Calculated properties

HSE gives GaZn4AgCu4 (P4/m) a calculated band gap of 0.00 eV.
r²SCAN gives Sc3InN4 (P4/nmm) a density of 5.43 g/cm³, an energy above competing phases of 52 meV/atom and a cohesive energy of 5.81 eV/atom.
r²SCAN+rVV10 predicts that GeSb2Se5 (P-1) has a density of 5.28 g/cm³, an energy above competing phases of 5 meV/atom and a cohesive energy of 3.18 eV/atom.
r²SCAN predicts that Co2MgS4 (Fd-3m) has a formation energy of -0.78 eV/atom.
r²SCANh gives orthorhombic TiLaO3 a volume of 12.5 Å³/atom. Experimentally, TiLaO3 (Pnma) has a volume of 12.52 Å³/atom (diffraction).
r²SCAN predicts that ZrInN (P3m1) (ISPIN = 1) has a formation energy of -1.27 eV/atom.
r²SCAN predicts that AlYB4 (Cmmm) has a shear modulus of 159 GPa and a Young's modulus of 369 GPa.
r²SCANh gives WPdO4 (Cmmm) a calculated least direct gap of 0.81 eV, a density of 7.26 g/cm³ and an energy above competing phases of 204 meV/atom.
r²SCAN+U gives FeF3 (P6/mmm) a formation energy of -2.62 eV/atom. Measurements on FeF3 (R-3c) find a formation enthalpy of -1042.3 kJ/mol (298 K).
r²SCAN+U+rVV10 predicts that Ni6O7H2 (R-3m) has a volume of 8.5 Å³/atom.
r²SCAN gives RuMnTiGe (I-4m2) a density of 8.18 g/cm³, an energy above competing phases of 150 meV/atom, a cohesive energy of 4.97 eV/atom and a states at Fermi level of 0.29 per eV per atom.
r²SCAN+rVV10 gives ScS2 (P-1) a calculated least direct gap of 1.92 eV.
r²SCAN+U predicts that FeInHf2O6 (P21/c) has a formation energy of -2.85 eV/atom.
r²SCAN gives the (110) surface of Mn2RuO6 (P42/mnm) a surface energy of 1.05 J/m2.
r²SCAN predicts that a B2 GaRu(110) slab has a work function of 4.73 eV.
r²SCAN gives a LiO3(130) slab (Imm2) (remark: may be polar) a surface energy of 0.42 J/m2.
r²SCAN+rVV10 gives Na3MgTaO5 (P-1) a magnetic moment of 0.00 μB/atom.
derived from diffusion Monte Carlo on cohesion (with LDA's fixed nodes) and from the RPA on formation and cohesion (on r²SCAN's orbitals) predicts that B6Sb (R-3m) has a shortfall of the RPA's cohesive energy of 0.34 eV per atom.
r²SCAN gives CuPd2F6 (Pbcn) a magnetic moment of 0.00 μB/atom.
r²SCAN+rVV10 predicts that AlTiS3 (C2/m) has a density of 3.14 g/cm³, an energy above competing phases of 21 meV/atom, a cohesive energy of 5.02 eV/atom and a states at Fermi level of 0.07 per eV per atom.
r²SCAN gives Ba3FeWN5 (Pnnm) a density of 5.88 g/cm³, an energy above competing phases of 18 meV/atom and a cohesive energy of 5.19 eV/atom.
r²SCAN predicts that BaInNb2N5 (Pnma) has a volume of 16.2 Å³/atom.
r²SCAN gives Y2Ti3B2 (P21/c) a volume of 17.9 Å³/atom.
r²SCAN gives antiperovskite TlSc3C a bulk modulus of 105 GPa.